Calculated properties

compound  space group  case  method  remark  result  lab value
SnPt2S2Te3Se  -  free-standing 2D crystal, uniaxial ε = -1.2% along the shortest lattice translation  DFT-r2SCAN  doubtful  conduction band minimum below the vacuum level 4.20 eV  -
GeCTe4  Cc  -  optB86b-vdW  doubtful: it includes the strain energy of another functional's geometry  heat of formation 0.53 eV/atom  -
alpha-Ta2C  P-3m1  -1% biaxial strain in the (0001) plane  PW91  doubtful  average band velocity magnitude at E_F 4.020 10⁵ m/s  -
Ta2NbMoCo8  P3m1  uniaxially strained by +1.6% along [0001]  DFT-PBEsol  -  electronic density of states near the Fermi level (within about 0.4 eV) 1.529 states/eV per atom; spin polarisation near the Fermi level -10.90 %; largest single-site spin moment (m_max) 0.992 μB  -
LaFe2P2  I4/mmm  -  DFT-PBE  -  length of lattice vector a 3.817 Å; lattice parameter c 10.92 Å; calculated density 6.526 g/cc; average distance from each atom to its closest neighbor 2.392 Å; shortest bond length from La to its first coordination sphere 3.154 Å; longest La bond length in the first coordination shell 3.330 Å  a = 3.838, c = 11.006 Å (295 K)
MnFe2  Fmmm  -1.6% biaxial strain parallel to (010)  DFT-PBE  -  length of lattice vector a 2.752 Å; lattice constant b 4.032 Å; lattice parameter c 11.88 Å; calculated density 8.399 g/cc; average distance from each atom to its closest neighbor 2.405 Å; shortest bond length from Fe to its first coordination sphere 2.405 Å  -
C15b Laves phase MgCu4Sn  -  uniaxially strained by +1% along [110]  PET-OMat-S (machine-learned potential)  -  E_strain 0.633 meV atom⁻¹; uniaxial stress σ (positive in tension) 1.373 GPa  -
TiGeSi2N4O2  P1  uniaxially strained by +1% along [010]  DFT-PBE  doubtful  conduction-band effective mass 1.51 m₀  -
niobium phosphide (NbP)  I41md  -  DFT-PBEsol  -  average volume per atom 15.5 A^3/atom  -
YAl3O6  Cm  constrained to the ScAl3O6 lattice  vdW-DF  doubtful  directional harmonic mean hole mass ⟨1/m_h*⟩⁻¹ 1.354 m₀  -
BaSnNb2O6  P4/mmm  -1% biaxial strain parallel to (001)  DFT-PBEsol  -  strain component in the direction normal to (001) 0.606 %  -
Cu2CdPb  Fm-3m  -  PET-OMat-S (machine-learned potential)  -  average volume per atom 18.7 A^3/atom  -